First-principles data

Formula, Symmetry, System, experimental value, Method, Remark, Result
BaGeNi, Pnma, -, "volume = 25.03 Å³/atom (293 K, diffraction)", r2SCAN meta-GGA, -, volume 25.2 A^3/atom
V5Ru6Si, Cmmm, "(010) surface, 19.0 Å film", -, MACE-MPA-0 (machine-learned potential), -, surface energy per unit area 2.29 J/m^2
PtCo3Al4, Im-3m, -, -, HSE06 hybrid DFT, doubtful: it includes the strain energy of another functional's geometry, ΔEf -0.72 eV/atom
WC-type niobium(III) nitride, P-6m2, "Zn at the Nb position (ZnNb), 12.5% Zn", -, HSE06 hybrid DFT, -, DOS near EF (about ±0.4 eV) 0.290 states/eV per atom
Co3Mn2Ni3, P4mm, -, -, PBEsol+DMFT, -, maximum dynamically screened moment of a d shell in the paramagnetic state 3.067 μ_B; max. d-shell μ_inst 3.351 μ_B
Ba2Cu2O3, C2/m, -, -, DFT (PBEsol), -, incompressibility 52 GPa
C2HfTi, R3m, "N at the C position (NC) (site 8 of 8), 12.5% N", -, DFT (PBEsol), -, DOS near EF (about ±0.4 eV) 0.184 states/eV per atom
Ni2SnAs, Pmmn, "(001) surface, 6.5 Å film", -, DFT-LDA, -, work function Φ 4.05 eV
Br2ClIn, P1, "Se at the Cl position (SeCl) (site 2 of 2), 1 in 8", -, DFT-LDA, doubtful: it includes the strain energy of another functional's geometry, ΔE_sub 2.55 eV
(11-20)-oriented AsScTeY surface, R3m, 4.0 Å film, -, DFT (PBEsol), -, surface energy per unit area 1.03 J/m^2
Cd2SeTe, Pmc21, "Sb at the Se position (SbSe), 1 in 8", -, HSE06 hybrid DFT, -, calculated energy gap between occupied and unoccupied states 0.531 eV; net spin magnetic moment per cell 1 μ_B; maximum local spin moment 0.316 μ_B
SrSnO3 (strontium tin oxide), Imma, "Ag at the Sn position (AgSn), 25% Ag", -, MS-PBEl, -, net spin magnetic moment per cell 0.917 μ_B; maximum local spin moment 0.322 μ_B
PtS6Sn2, R-3, "2D sheet, 1 layer", -, TASK, -, CBM depth below vacuum 4.36 eV
PtCu3Zn, C2/m, "(100) surface, 8.2 Å film", -, vdW-DF-C09, -, surface energy per unit area 2.17 J/m^2
niobium gallium carbide MAX phase, P63/mmc, "Zr at the Nb position (ZrNb), 1 in 16", -, DFT (PBEsol), -, DOS near EF (about ±0.4 eV) 0.393 states/eV per atom
(10-10)-oriented Al3AuPt2Zr3 surface, P-62m, 5.9 Å film, -, SOGGA, -, surface energy per unit area 2.29 J/m^2
Ba3C3N3Rh, P63/m, "Al at the C position (AlC), 1 in 12", -, r2SCAN+D3(BJ), doubtful, calculated maximum bandgap in the neighbourhood of the Fermi energy 0.629 eV
Cu2As2O7, C2/c, "N substituting for O (site 1 of 4), 1 in 28", -, HSE06 hybrid DFT, not the ground state; doubtful, calculated maximum bandgap in the neighbourhood of the Fermi energy 2.231 eV
FeIn3Sc4, P4/mmm, -, -, DFT (PBEsol), -, net magnetic moment μ 0.06 μ_B/atom
linzhiite (iron disilicide), -, -, -, HSE06 hybrid DFT, -, DOS near EF (about ±0.4 eV) 0.267 states/eV per atom
(11-20)-oriented Al4Co2Ni surface, R3m, 5.4 Å film, -, DFT (PBEsol), -, calculated energy gap 0.00 eV
CoNi3, R-3m, "(10-10) surface, 4.9 Å film", -, HSE06 hybrid DFT, -, calculated energy gap 0.00 eV
Cu3SbSe4, I-42m, "Pt at the Sb position (PtSb), 1 in 4", -, HSE06 hybrid DFT, -, DOS near EF (about ±0.4 eV) 0.148 states/eV per atom
Mn2Fe4Ni, R-3m, "(10-11) surface, 10.5 Å film", -, MEAM (force field), -, surface energy per unit area 1.99 J/m^2